MgZrPd [P-62m] by DFT (LDA) → volume 18.0 Å3/atom
BaLaFeTaO6 [I-4] by WC → volume 13.0 Å3/atom
Hf7AlC2N2 [Pmm2], external pressure of 16 GPa by DFT-r2SCAN → volume 14.2 Å3/atom
C4H6Cl10Si4 [P-1] by HSE06+D3(BJ) → volume 18.5 Å3/atom; vs expt.: volume = 18.94 Å³/atom (293 K, diffraction)